Simulation summary

crystal, symmetry, case, theory, remark, result, observed
gaseous RuBr2(CO)3, -, name: dibromotricarbonylruthenium, binary-encounter-Bethe (BEB) theory on Hartree-Fock orbitals with an ωB97M-V threshold, not checked against measurements; Hartree-Fock's electronic state may differ from DFT's, electron-impact ionisation rate coefficient for Maxwellian electrons at kT = 2 eV 6.4e-16 m³/s; electron-impact ionisation rate coefficient for Maxwellian electrons at kT = 3 eV 4.8e-15 m³/s; electron-impact ionisation rate coefficient for Maxwellian electrons at kT = 5 eV 2.8e-14 m³/s; electron-impact ionisation rate coefficient for Maxwellian electrons at kT = 10 eV 1.4e-13 m³/s, -
cubic cobalt disilicide (CoSi2), Fm-3m, "Na impurity, chemical potentials bounded by the elemental phases or spontaneous vacancy formation, competing compounds not considered", optB86b-vdW on r²SCAN geometries, not checked against measurements, "equilibrium interstitial diffusion activation energy Q in the Co-rich limit, measured from its lowest-energy site 2.62 eV; equilibrium interstitial diffusion activation energy Q in the Si-rich limit, measured from its lowest-energy site 2.29 eV", -
PO* → O* + P* on Ru(10-15), -, -, harmonic transition-state theory on RPBE//rev-vdW-DF2, -, base-10 logarithm of the forward reaction rate constant in s⁻¹ at 200 °C 6.4; base-10 logarithm of the forward reaction rate constant in s⁻¹ at 300 °C 7.5; base-10 logarithm of the forward reaction rate constant in s⁻¹ at 400 °C 8.3; base-10 logarithm of the per-site reverse rate constant in s⁻¹ at 300 °C and unit coverages -0.8, -
4H-SiC, P63mc, "Sb on Si's site, on the 2b site with 4 C neighbours at a mean 1.89 Å", DFT (r2SCAN), -, Bader charge of the Sb atom in charge state +1 1.75 e, -
"Cu native-oxide surrogate, Cu2O(100) with 5.6 bridging OH per square nanometer", -, "reaction Ru(EtCp)2 → C14H17Ru* + H* (by C-H scission, and then H2O leaves to the gas; Ru(EtCp)2 = bis(ethylcyclopentadienyl)ruthenium) at a full inhibitor layer of (dimethylamino)trimethylsilane (bound by SiMe3(NMe2) + H* → SiC3H9* + C2H7N; 2.8 per nm²), 1.43 nm² surface unit cell, gas-phase pressure of 10 Pa", transition-state theory on HSE06-D3(BJ)//r²SCAN+rVV10, "not checked against measurements; a higher saddle may lie on the way; a surface atom is drawn up, over an unknown barrier; an unconfirmed saddle; with estimated vibrations", "common logarithm of the net per-site reaction rate in s⁻¹ at 150 °C, competition from other reactions ignored -34.8; common logarithm of the net per-site reaction rate in s⁻¹ at 250 °C, competition from other reactions ignored -27.7; common logarithm of the net per-site reaction rate in s⁻¹ at 350 °C, competition from other reactions ignored -22.8", -
amorphous In2O3, -, "In atom (bonded to 5 O at 2.08 to 2.24 Å), defect-free, quenched sample 4", HSE06 on r²SCAN geometries, "such values missed their lab check, which had only other elements; a learned potential made the glass; the sign means little, as η is near 1", C_Q(¹¹⁵In) 118 MHz, -
"capacitor at V = 0 (film: wurtzite ZnO (0001), both electrodes: CoSi2 (111) with Si termination)", -, "8 cation planes thick, fluorite-type CoSi2 strained to fit the film, abrupt single-domain model, planes counted from the interface that the polarization points away from", r²SCAN+rVV10, not checked against measurements; an electrode reconstructed, DOS(EF) of cation plane 7 0.0033 per eV per cation; DOS(EF) of cation plane 8 0.027 per eV per cation, -
N dopant at the O site of amorphous Ga-Zn-O with cation ratio Ga:Zn = 1:1, -, "O site with d(O–Ga) = 1.79 Å and d(O–Zn) = 1.90, 1.95 Å in the defect-free cell", HSE06 (relaxed in HSE06), "a learned potential made the glass; not checked against measurements, and a related check on crystals missed; one site in one model", "incorporation energy of ½N2 into the O vacancy (initial charge 0, final charge -1, Fermi energy at the CBM, negative if exothermic) 0.06 eV; incorporation energy of ½N2 into the O vacancy (initial charge +2, final charge -1, Fermi energy at the CBM, negative if exothermic) -1.78 eV", -
the 180° domain wall on (10-10) in wurtzite Al0.833Ca0.083Hf0.083N, -, "the zigzag inversion boundary IDB*, one random arrangement of 216 sites", r²SCAN+rVV10, not checked against measurements, σDW 192 mJ/m²; mean energy barrier for one-step propagation of a planar domain wall 402 mJ/m², -
a-InGaZnO4 at a low density of 5.53 g/cm³, -, "O atom (bonded to 3 In and 1 Zn at 2.07 to 2.32 Å), melt-quench model no. 1, without defects", DFT (r2SCAN), such values missed their lab check; a learned potential made the glass, nuclear quadrupole coupling constant C_Q of ¹⁷O 2.93 MHz; EFG tensor asymmetry 0.26, -
gas-phase electron-impact dissociative ionization e + SnCl3(OAc) → SnCl3⁺ + OAc + 2e, -, -, B2GP-PLYP-D3(BJ)//ωB97X-D3(BJ), not checked against measurements, 0 K thermochemical threshold energy 12.27 eV, -
tetragonal TlCu4Se3, P4/mmm, relaxed using the r2SCAN functional, LAK, -, vF (Fermi-surface average) 3.55 ×10⁵ m/s, -
"HfI4-adsorbed hydroxylated m-ZrO2 (-111) surface, 4.5 bridging OH groups/nm²", -, "adsorbed as the whole molecule, 0.75 per square nanometre", RPBE-D3//r²SCAN+rVV10, not checked against measurements; a bond of the surface opens, Ead (negative values indicate attraction to the surface) -2.66 eV, -
gaseous IrHF⁻, -, "triplet, anion of: fluorohydridoiridium", PBE0-D3(BJ)//ωB97X-D3(BJ), "the singlet is spin-contaminated, so the true gap is probably about twice this", singlet–triplet electronic energy gap (ES − ET) 0.43 eV, -
"Ge–Mo pair (neutral atoms, isolated)", -, "pair energy minus the sum of the isolated-atom energies, lowest state found", scalar-relativistic r²SCAN, not checked against measurements, interaction energy ΔE_int at 2.2 Å -1.696 eV, -
gas-phase bond fission of PtCl2 yielding PtCl + Cl, -, -, r²SCAN-D4//ωB97X-D3(BJ), not checked against measurements, BDE(0 K) 4.14 eV, -
β-silicon nitride, -, "B substitutional on Si neighboring a N-site vacancy, charge +1, spin 1/2, on the N site with 3 Si at a mean 1.73 Å, about Cs symmetry, nucleus: N with 3 Si at 1.73 to 1.75 Å, 3.36 Å from the atom with the most spin, mean of 2 alike", r²SCAN on HSE06 geometries, this charge is never the stable one; in a test radical the isotropic part was over 25% off the all-electron value, a_iso(¹⁴N) 1.68 MHz; nitrogen-14 anisotropic hyperfine parameter (A∥ − a)/2 1.09 MHz, -
indium phosphide (InP), -, Rh substitutional on In, hybrid DFT (HSE06), "unreliable, as a larger cell changes the relaxation energy greatly", mean phonon energy of the q → q − 1 electron-capture transition with q = +1 24 meV, -
orthorhombic disilicon dinitride oxide (Si2N2O), Cmc21, "interstitial Li (Li_i) diffusion, path: the lowest for long-range travel along one line, charge +1", hybrid DFT (HSE06), not checked against measurements, "barrier height for migration 0.10 eV; migration volume (positive if pressure raises the barrier) 5.1 Å^3; strain derivative of the migration barrier for biaxial strain in the (001) plane (tensile positive) -63 meV/%; change in migration barrier per unit tensile strain, uniaxial stress along [100] 13 meV/%", -
the gas-phase reaction [Pb(NEtMe)2]2 → 2 Pb(NEtMe)2, -, -, ωB97M(2)//PBE0-D3(BJ), not checked against measurements, ΔH_diss(298 K) 140.6 kJ/mol, -
silicon (Si), -, "Li interstitial neighboring an O interstitial, charge state +1", DFT (r2SCAN), such values missed their lab check; one k-point can split like atoms by about 0.3 eV; the frozen core may make Si's shifts 10 to 20% too large, "initial-state chemical shift of the silicon 2p binding energy for one atom 3.7 Å from the centre of the defect, referenced to the perfect lattice 0.43 eV; initial-state chemical shift of the Si 2p binding energy with respect to the defect-free host, averaged over 2 atoms located 3.8 Å from the center of the defect 0.11 eV; initial-state chemical shift of the silicon 2p binding energy for one atom 4.0 Å from the centre of the defect, referenced to the perfect lattice 0.17 eV; initial-state chemical shift of the silicon 2p binding energy for one atom 4.1 Å from the centre of the defect, referenced to the perfect lattice 0.31 eV; initial-state chemical shift of the silicon 2p binding energy for one atom 5.4 Å from the centre of the defect, referenced to the perfect lattice 0.36 eV", -
hexagonal Ta2AlC, P63/mmc, -, DFT (r2SCAN), -, bulk modulus B0 205 GPa, bulk modulus = 251 GPa (by compression in a diamond-anvil cell)
w-GaN:In with In at 16.7% of cation sites, -, "zero external stress, random alloy modelled by one Ga40In8N48 SQS", DFT (PBEsol), not checked against measurements, static dielectric constant perpendicular to c at fixed strain 10.78; ε33^S (static) 11.96, -
CH3C(CH2)CH3* dissociation to CH3C(CH2)CH2* + H* on the TiN(100) surface exposing both N and Ti, -, -, harmonic transition-state theory on r²SCAN+rVV10//rev-vdW-DF2, the same calculation in rev-vdW-DF2 missed its lab check on barriers, "base-10 logarithm of the forward reaction rate constant in s⁻¹ at 200 °C 1.1; base-10 logarithm of the forward reaction rate constant in s⁻¹ at 300 °C 2.9; base-10 logarithm of the forward reaction rate constant in s⁻¹ at 400 °C 4.3; base-10 logarithm of the per-site reverse rate constant in s⁻¹ at 300 °C and unit coverages 4.5; log10 γ at 300 °C, γ = reaction probability per gas-surface collision -6.9", -
"antipolar orthorhombic (Pbca) ZrO2 doped with 3.12 cat.% Ca, charge-compensated by oxygen vacancies on 1.56% of the O sites", -, "film constrained in plane to the (111) net of the polar phase, biaxially strained by +3%, own lowest-energy orientation, alloy modeled by one Zr31CaO63 SQS", HSE06 on r²SCAN+rVV10 geometries, not checked against measurements, calculated bandgap (counting any defect levels) 5.2 eV, -
hydroxylated m-HfO2(-111) with 2.3 terminal and 2.3 bridging OH groups per nm², -, "band of the O-H stretch of OH bonded to Hf (one mode per cell) at the reacting site before the step O-H* + SiMe2(NMe2)2 → O-SiMe2(NMe2)* + HNMe2, 1.3 nm² surface cell", rev-vdW-DF2, -, bond length averaged over the stretching bonds 0.972 Å, -
"fluorinated α-Al2O3(0001), with 15.3 bridging F per nm²", -, "etch step *AlF3 + *O + HF(g) + HF(g) → *AlF3-F + *O-H + HF(g) (HF splitting its H-F bond over AlF3 and O, with a second HF as the proton's relay), 1.37 nm² supercell", r²SCAN+rVV10, not checked against measurements, "total adsorption energy of both molecules before reaction, negative if bound -0.58 eV", -
Σ5 (670)/(9-20)[001] asymmetric tilt grain boundary in fcc Ir, -, -, PBEsol + Landauer transport, the same calculation in r2SCAN missed its lab check, areal resistance 0.632 fΩ m²; ⟨R⟩ for electrons impinging from the (670) grain 56.2 %; ⟨R⟩ for electrons impinging from the (9-20) grain 56.5 %; area-normalized Landauer conductance 0.8921 ×10¹⁵ S/m², -
"Mo(110), with half a layer of O in threefold hollows (2×1)", -, "surface O atom (bonded to 3 Mo, and to Si of the adsorbate; 0.3 Å above the adsorbate-free surface's top heavy atom) beside reacted SiH3(NiPr2) (split into C6H16NSi (on O) and H (on Mo)), coverage 0.89 per nm²", r²SCAN+rVV10, other products may be lower, shortest O–Mo bond 2.13 Å; max. O-Mo bond distance 2.22 Å; r(O_surf–Si_ads) 1.70 Å, -
tetragonal Mg2Rh, I4/mmm, -, DFT (PBEsol), not checked against measurements, λe-ph 0.163; λtr along the a axis 0.159; transport EPC constant λtr (c axis) 0.176; logarithmic average phonon frequency ω_log 15.9 meV, -
hexagonal molybdenum phosphide (MoP), P-6m2, "unsupported Ø 0.63 nm nanowire with [10-10] axial orientation, made, 12 atoms per unit cell, composition Mo6P6, T = 300 K, transport along the wire axis", PBEsol + non-self-consistent spin-orbit coupling on rescaled r²SCAN geometries, not checked against measurements; partly reconstructed from the ideal cut, ballistic conductance for a Fermi level shift of -0.2 eV 1.99 G₀; ballistic conductance for a Fermi level shift of -0.1 eV 1.95 G₀; ballistic conductance for a Fermi level shift of +0.1 eV 1.42 G₀; ballistic conductance for a Fermi level shift of +0.2 eV 0.918 G₀, -
180° polarization domain wall on (11-20) in wurtzite-structure ZnO, -, "armchair inversion domain boundary, +2% biaxial strain perpendicular to the c axis", HSE06 on r²SCAN+rVV10 geometries, not checked against measurements; small changes of the gap are unreliable, "calculated bandgap (of a single domain, on the supercell's k-mesh) 2.5 eV; calculated bandgap (with the walls, on the supercell's k-mesh) 2.5 eV; valence-band edge shift with respect to the single domain 0.02 eV; CBM relative to the single-domain CBM 0.02 eV", -